Q: What does GGA-PBE give for zinc-blende aluminum phosphide?
A: The VRH shear modulus G is 47.22 GPa, the VRH Young's modulus is 119.1 GPa, the C11 is 125.9 GPa, the C12 is 61.34 GPa, the C44 is 60.93 GPa and the Γ-point frequency of the computational cell's topmost phonon branch is 426.3 cm-1.

Task: estimate the GGA-PBEsol result for SnSi₃ (tin silicide) (P4̄m2) (uniaxially strained by -2.4% along [100]).
Answer: VRH shear modulus G 44.05 GPa, VRH Young's modulus 111.7 GPa, energy relative to the unstrained structure 5.460 meV/atom, stress along the uniaxial loading direction (positive for tension) -3.067 GPa, ν_VRH 0.268 and longitudinal acoustic velocity (polycrystalline average) 6.140 km/s

Q: What does GGA-PBEsol give for chalcopyrite-type LiN₂P (uniaxially strained by +1% along [100])?
A: The VRH shear modulus G is 98.01 GPa, the VRH Young's modulus is 236.7 GPa, the energy relative to the unstrained structure is 0.529 meV/atom, the stress along the uniaxial loading direction (positive for tension) is 1.873 GPa and the ν_VRH is 0.207.

Q: What does PET-OMAD-S (machine-learned potential) give for FeSeS (Pmn21)?
A: The VRH shear modulus G is 111.3 GPa, the VRH Young's modulus is 265.9 GPa, the Γ-point frequency of the computational cell's topmost phonon branch is 396.4 cm-1, the enthalpy of mixing ΔH_mix from the Pnnm end members FeS₂ and FeSe₂ is 21.19 meV/atom, the ν_VRH is 0.194 and the longitudinal acoustic velocity (polycrystalline average) is 6.767 km/s.

Task: estimate the GGA-PBEsol result for Sr₂NH (strontium nitride hydride) (R3̄m).
Answer: VRH shear modulus G 31.52 GPa, VRH Young's modulus 76.45 GPa, C11 107.9 GPa, C12 26.75 GPa and C13 20.09 GPa

Task: estimate the PET-OMAD-S (machine-learned potential) result for 3R-copper aluminum oxide (P = 8 GPa).
Answer: VRH shear modulus G 77.45 GPa, VRH Young's modulus 207.0 GPa, C11 337.9 GPa, C12 100.1 GPa, C13 113.3 GPa and C33 650.3 GPa

Q: What does PET-OMAD-S (machine-learned potential) give for B1 rubidium bromide (P = 1.5 GPa)?
A: The VRH shear modulus G is 7.71 GPa, the VRH Young's modulus is 20.59 GPa, the C11 is 51.31 GPa, the C12 is 5.56 GPa, the C44 is 2.94 GPa and the ν_VRH is 0.335.
When RbBr (Fm-3m) at ambient pressure is measured, the shear modulus is 6.5 GPa (298 K, Hill average of single-crystal elastic constants, ultrasonic) and the Poisson's ratio is 0.296 (298 K, adiabatic, Hill average of single-crystal elastic constants, ultrasonic). When RbBr (NaCl structure, Fm-3m) at ambient pressure is measured, the Young's modulus is 16.71 GPa (polycrystal, 298 K, Voigt-Reuss-Hill average of single-crystal constants, from single-crystal elastic constants) and the C12 is 4.95 GPa (single crystal, 298 K, adiabatic, ultrasonic). When RbBr (rock-salt, Fm-3m) at ambient pressure is measured, the C11 is 31.7 GPa (single crystal, 300 K) and the C44 is 3.9 GPa (single crystal, 300 K).

Task: estimate the GGA-PBEsol result for β-beryllium oxide.
Answer: VRH shear modulus G 128.4 GPa, VRH Young's modulus 318.6 GPa, E − EWZ 19.12 meV/atom, ν_VRH 0.240 and longitudinal acoustic velocity (polycrystalline average) 11.38 km/s
When BeO (P63mc) is measured, the shear modulus is 165 GPa (293 K, polycrystal average from single-crystal data) and the Poisson's ratio is 0.26 (ceramic, 99.5% BeO). When BeO (wurtzite, P63mc) is measured, the Young's modulus is 310 GPa (ceramic, 298 K) and the longitudinal speed of sound is 12.157 km/s (298 K, Hill average of single-crystal elastic constants, ultrasonic pulse).

Q: What does GGA-PBEsol give for Cd₂SSe (P4̄m2)?
A: The VRH shear modulus G is 16.34 GPa, the VRH Young's modulus is 44.73 GPa, the Γ-point frequency of the computational cell's topmost phonon branch is 270.7 cm-1, the enthalpy of mixing ΔH_mix from the F4̄3m end members CdS and CdSe is 5.794 meV/atom, the ν_VRH is 0.369 and the longitudinal acoustic velocity (polycrystalline average) is 3.865 km/s.

Q: What does PET-OMAD-S (machine-learned potential) give for WVN2 (P-6m2)?
A: The VRH shear modulus G is 193.0 GPa, the VRH Young's modulus is 486.3 GPa, the C11 is 573.0 GPa, the C12 is 190.7 GPa, the C13 is 208.9 GPa and the C33 is 685.0 GPa.

Q: What does PET-MAD-S 1.6 (machine-learned potential) give for intermetallic RuWMo₂ (Fm3̄m)?
A: The VRH shear modulus G is 62.83 GPa, the VRH Young's modulus is 171.2 GPa, the C11 is 291.1 GPa, the C12 is 166.4 GPa, the C44 is 63.16 GPa and the ν_VRH is 0.363.

Q: What does PET-OMAD-S (machine-learned potential) give for Ba2TeSe (P4/mmm)?
A: The VRH shear modulus G is 18.07 GPa, the VRH Young's modulus is 46.04 GPa, the Γ-point frequency of the computational cell's topmost phonon branch is 121.3 cm-1, the enthalpy of mixing ΔH_mix from the Fm3̄m end members BaSe and BaTe is 32.79 meV/atom, the ν_VRH is 0.274 and the longitudinal acoustic velocity (polycrystalline average) is 3.357 km/s.

Q: What does SevenNet-0 (machine-learned potential) give for HfZr₂N₃ (hafnium zirconium nitride) (P3̄m1)?
A: The VRH shear modulus G is 97.66 GPa, the VRH Young's modulus is 261.2 GPa, the C11 is 392.5 GPa, the C12 is 195.9 GPa, the C13 is 217.0 GPa and the C33 is 363.6 GPa.

Q: What does PET-MAD-S 1.6 (machine-learned potential) give for intermetallic MoPd₃ (I4/mmm)?
A: The VRH shear modulus G is 77.35 GPa, the VRH Young's modulus is 204.1 GPa, the C11 is 254.9 GPa, the C12 is 170.4 GPa, the C13 is 146.2 GPa and the C33 is 258.8 GPa.

Task: estimate the PET-OMAD-S (machine-learned potential) result for SSeSr₂ (P4/mmm).
Answer: VRH shear modulus G 29.38 GPa, VRH Young's modulus 73.40 GPa, Γ-point frequency of the computational cell's topmost phonon branch 184.0 cm-1, enthalpy of mixing ΔH_mix from the Fm3̄m end members SrS and SrSe 13.10 meV/atom, ν_VRH 0.249 and longitudinal acoustic velocity (polycrystalline average) 4.569 km/s

Task: estimate the PET-OMAD-S (machine-learned potential) result for AsFSrZn (P4/nmm).
Answer: VRH shear modulus G 31.16 GPa, VRH Young's modulus 78.98 GPa, C11 123.5 GPa, C12 25.77 GPa, C13 36.96 GPa and C33 73.37 GPa

Task: estimate the PET-OMAD-S (machine-learned potential) result for Na2O (Fm-3m) (at 2.5 GPa).
Answer: VRH shear modulus G 32.58 GPa, VRH Young's modulus 82.64 GPa, C11 117.9 GPa, C12 30.23 GPa, C44 26.67 GPa and ν_VRH 0.268

Task: estimate the GGA-PBEsol result for antifluorite lithium selenide.
Answer: VRH shear modulus G 26.89 GPa, VRH Young's modulus 64.29 GPa, C11 68.33 GPa, C12 18.63 GPa and C44 28.34 GPa

Task: estimate the GGA-PBEsol result for InAlN2 (R3m) (+0.5% biaxial strain in the (0001) plane).
Answer: VRH shear modulus G 74.65 GPa, VRH Young's modulus 193.4 GPa, C11 271.9 GPa, C12 98.77 GPa and C13 86.34 GPa

Q: What does PET-OMAD-S (machine-learned potential) give for rock-salt titanium carbide (Fm3̄m) (P = 6 GPa)?
A: The VRH shear modulus G is 153.5 GPa, the VRH Young's modulus is 391.4 GPa, the C11 is 579.5 GPa, the C12 is 145.2 GPa, the C44 is 121.3 GPa and the ν_VRH is 0.275.
Measurements on TiC (Fm-3m) at ambient pressure find a shear modulus of 188.51 GPa, a Young's modulus of 450 GPa (fibre), a C11 of 500 GPa, a C12 of 113 GPa and a C44 of 175 GPa. Measurements on TiC (NaCl type, Fm-3m) at ambient pressure find a Poisson's ratio of 0.191 (293 K).

Task: estimate the PET-OMAD-S (machine-learned potential) result for YTlS₂ (yttrium thallium sulfide) (R3̄m).
Answer: VRH shear modulus G 27.66 GPa, VRH Young's modulus 70.08 GPa, C11 88.50 GPa, C12 26.66 GPa, C13 32.96 GPa and C33 88.67 GPa

Q: What does GGA-PBEsol give for MgGeN₂ (magnesium germanium nitride) (P3m1)?
A: The VRH shear modulus G is 71.23 GPa, the VRH Young's modulus is 182.2 GPa, the C11 is 250.9 GPa, the C12 is 96.88 GPa and the C13 is 66.70 GPa.

Task: estimate the PET-OMAD-S (machine-learned potential) result for CaZn₂As₂ (calcium zinc arsenide) (P3̄m1).
Answer: VRH shear modulus G 35.38 GPa, VRH Young's modulus 89.27 GPa, C11 128.9 GPa, C12 37.97 GPa, C13 33.17 GPa and C33 100.1 GPa

Task: estimate the PET-OMAD-S (machine-learned potential) result for BeCdZnTe3 (P3m1).
Answer: VRH shear modulus G 20.34 GPa, VRH Young's modulus 53.33 GPa, C11 74.52 GPa, C12 29.95 GPa, C13 30.08 GPa and C33 96.25 GPa

Q: What does MACE-MPA-0 (machine-learned potential) give for TiVSi₂ (titanium vanadium silicide) (P4/mmm)?
A: The VRH shear modulus G is 46.15 GPa, the VRH Young's modulus is 122.0 GPa, the C11 is 186.7 GPa, the C12 is 150.0 GPa, the C13 is 15.76 GPa and the C33 is 288.9 GPa.

Task: estimate the GGA-PBEsol result for K₅Na₃S₄ (potassium sodium sulfide) (P4̄3m).
Answer: VRH shear modulus G 8.04 GPa, VRH Young's modulus 21.58 GPa, Γ-point frequency of the computational cell's topmost phonon branch 213.4 cm-1, enthalpy of mixing ΔH_mix from the Fm3̄m end members Na₂S and K₂S 45.05 meV/atom, ν_VRH 0.342 and longitudinal acoustic velocity (polycrystalline average) 4.259 km/s

Task: estimate the GGA-PBEsol result for Y₄Bi₃As (yttrium bismuth arsenide) (Pm3̄m).
Answer: VRH shear modulus G 38.01 GPa, VRH Young's modulus 95.23 GPa, Γ-point frequency of the computational cell's topmost phonon branch 172.0 cm-1, enthalpy of mixing ΔH_mix from the Fm3̄m end members YAs and YBi 64.18 meV/atom, ν_VRH 0.253 and longitudinal acoustic velocity (polycrystalline average) 3.879 km/s

Task: estimate the PET-OMAD-S (machine-learned potential) result for ThCr2Si2-type SrCo2Si2 (I4/mmm).
Answer: VRH shear modulus G 69.50 GPa, VRH Young's modulus 165.0 GPa, C11 209.7 GPa, C12 62.33 GPa, C13 56.76 GPa and C33 90.10 GPa

Task: estimate the PET-OMat-S (machine-learned potential) result for TiNbAl2 (I4/mmm).
Answer: VRH shear modulus G 67.12 GPa, VRH Young's modulus 171.6 GPa, C11 177.6 GPa, C12 135.8 GPa, C13 88.12 GPa and C33 184.1 GPa

Q: What does PET-OMAD-S (machine-learned potential) give for α-zirconium (P = 1.5 GPa)?
A: The VRH shear modulus G is 28.44 GPa, the VRH Young's modulus is 77.36 GPa, the C11 is 125.5 GPa, the C12 is 71.48 GPa, the C13 is 69.89 GPa and the C33 is 162.4 GPa.
In experiments on Zr (P63/mmc) at ambient pressure, the shear modulus is 36.4 GPa (single crystal, Hill average of measured single-crystal constants), the Young's modulus is 96.5 GPa (tempered at 650 F), the C13 is 65.3 GPa (single crystal, ultrasonic) and the C33 is 164.8 GPa (single crystal, ultrasonic). In experiments on Zr (hcp, P63/mmc) at ambient pressure, the C11 is 143.4 GPa (single crystal, 298 K). In experiments on Zr (α, P63/mmc) at ambient pressure, the C12 is 72.5 GPa (single crystal).

Q: What does PET-OMAD-S (machine-learned potential) give for half-Heusler BiFeNb?
A: The VRH shear modulus G is 58.40 GPa, the VRH Young's modulus is 155.8 GPa, the C11 is 289.5 GPa, the C12 is 90.24 GPa, the C44 is 40.21 GPa and the ν_VRH is 0.334.

Q: What does GGA-PBEsol give for B1 indium nitride?
A: The VRH shear modulus G is 104.6 GPa, the VRH Young's modulus is 262.7 GPa, the C11 is 286.8 GPa, the C12 is 124.9 GPa, the C44 is 124.2 GPa and the ν_VRH is 0.255.